First-principles data

Crystal & Space group & System & Method & Remark & Result & experimental value \\
\hline
Al4PAsSb2 & Cm & - & PBEsol & - & electron effective mass 0.13 m_e & - \\
SnPtTeSSe2 & - & neutral Se-on-Pt antisite in a sheet, 36-atom cell & PBE & doubtful & ionization potential (IP) 5.41 eV & - \\
calcite-type ScBO3 & - & Ge dopant on a B site (GeB), substituted fraction x = 1/6 & PBE & doubtful & max. atomic spin moment ms 0.343 μB & - \\
layered hexagonal AlN(0001) & P63/mmc & 14.6 Å thick & PBE & - & E_surf 0.76 J/m2 & - \\
ordered NiGe0.5Si0.5(010) & P21/m & 8.4 Å thick & PBE & doubtful: it includes the strain energy of another functional's geometry & E_surf 1.64 J/m2 & - \\
Ge2BiSbTe5 & Cm & - & MACE-MPA-0 (machine-learned potential) & - & V/N 33.2 Å^3/atom & - \\
InAg2AuO2 & P21/m & - & r2SCAN & - & N(E) within ~0.4 eV of EF 0.120 states/eV per atom & - \\
rock-salt TiN(001) & Fm-3m & 8.5 Å thick & LDA (VWN) & - & N(E) within ~0.2 eV of EF 0.572 states/eV per atom & - \\
Sc2In2AlN5(010) & Imm2 & 9.1 Å thick & PBE & - & conduction band minimum below the vacuum level 2.83 eV & - \\
LiAg3Cl4 & C2/m & - & PBE & - & Voigt–Reuss–Hill shear modulus 7.08 GPa; VRH-averaged elastic modulus E 19.99 GPa & - \\
SnZnS2 & R3m & 2D sheet, 2-layer slab & rev-vdW-DF2 & - & electron effective mass 0.56 m_e & - \\
SnGe2O6 & C2 & Ta dopant on a Sn site (TaSn), substituted fraction x = 1/4 & RPBE & doubtful: it includes the strain energy of another functional's geometry & substitution energy -3.87 eV & - \\
rock-salt RbBr & Fm-3m & (110) surface, 19.4 Å film & PBE0@PBE & - & conduction band minimum below the vacuum level 1.07 eV & - \\
Ge2Si & C2/c & (001) surface, 9.7 Å film, hydrogen-capped & r2SCAN & - & surface energy referenced to the bulk and molecular H2 0.223 J/m2 & - \\
VMnP & P4/nmm & - & MACE-MPA-0 (machine-learned potential) & - & Voigt–Reuss–Hill shear modulus 70.88 GPa; VRH-averaged elastic modulus E 187.9 GPa; elastic stiffness c11 195.8 GPa; elastic stiffness c12 160.5 GPa; elastic stiffness c13 143.3 GPa; elastic stiffness c33 376.8 GPa & - \\
IrMoO5 & Amm2 & (110) surface, 4.1 Å film & SCAN & - & E_vac − EF 6.55 eV & - \\
ordered InSe0.5S0.5 & - & Sb dopant on a Se site (SbSe) in a sheet, substituted fraction x = 1/8 & SevenNet-l3i5+D3(BJ) (machine-learned potential) & - & substitution energy 1.30 eV & - \\
ordered W0.25Mo0.75Se2 & P-6m2 & neutral O interstitial (O_i), 36 atoms per supercell, pure elements as reference & r²SCAN+rVV10 & doubtful: it includes the strain energy of another functional's geometry & ΔEf 0.23 eV & - \\
Ca3BN3 & P4/mmm & (110) surface, 12.6 Å film & PBE & - & ionization potential (IP) 2.75 eV & - \\
rhombohedral perovskite BiAlO3(11-20) & - & 10.7 Å thick & PBE+D4 & - & conduction band minimum below the vacuum level 3.81 eV & - \\
cubic ZrO2 & Fm-3m & - & PBEsol & - & V/N 10.8 Å^3/atom & volume 11.34 Å³/atom (diffraction) \\
Mo2S3Se & P-6m2 & Fe substituting for Mo (site 1 of 3), 1 in 12 & PBE+D3(BJ) & - & substitution energy 2.54 eV & - \\
GaAl5As6 & Pmm2 & - & PBE & - & lattice parameter along the a axis 4.059 angstrom; cell length b 12.18 angstrom; cell length c 5.726 angstrom; ρ_calc 3.839 g/cm³; avg. NN distance rNN 2.482 angstrom; average distance from As to its 4 nearest neighbors 2.483 angstrom & - \\
KH(001) & Fm-3m & 11.2 Å thick & HSE06 & - & ionization potential (IP) 4.57 eV & - \\
PbSnCl6 & C2 & - & PBE+D3(BJ) & - & lattice parameter along the a axis 6.924 angstrom; cell length b 11.98 angstrom; cell length c 6.026 angstrom; ρ_calc 3.579 g/cm³; avg. NN distance rNN 2.525 angstrom; average distance from Sn to its 6 nearest neighbors 2.472 angstrom & - \\
Mn3Ir & P63/mmc & neutral antisite Ir on the Mn sublattice (IrMn), 24 atoms/cell & LDA & doubtful: the run may have ended in a false, metastable or unconverged electronic or spin state & N(E) within ~0.4 eV of EF 0.911 states/eV per atom; total spin moment ms of the cell 0.000 μB; max. atomic spin moment ms 0.000 μB & - \\
r-BN & R3m & sheet, 4 layers & vdW-DF2 & doubtful & ionization potential (IP) 5.78 eV & - \\
NiCuAl5 & R3m & - & PBE & - & N(E) within ~0.4 eV of EF 0.384 states/eV per atom & - \\
Cs4Au7Sn2 & R-3m & - & PBEsol & - & lattice parameter along the a axis 6.858 angstrom; cell length c 29.29 angstrom; ρ_calc 8.968 g/cm³; avg. NN distance rNN 2.945 angstrom; average distance from Cs to its 17 nearest neighbors 3.932 angstrom & a = 6.844, c = 29.233 Å (structure determination) \\
ordered Sn0.2Si0.8C & P3m1 & neutral vacancy on the C sublattice (VC) (site 2 of 5), 30 atoms/cell & GFN1-xTB (tight binding) & doubtful & calculated largest spacing between adjacent energy levels near the Fermi level 1.015 eV & - \\
C49 TiSi2 & Cmcm & (100) surface, 5.3 Å film & r2SCAN & - & E_vac − EF 4.34 eV & TiSi2 (Fddd): work function 3.95 eV \\
Ge3C & P3m1 & neutral Ge vacancy (site 6 of 6), 32-atom cell, C-rich & PBE & - & ΔEf 0.52 eV & - \\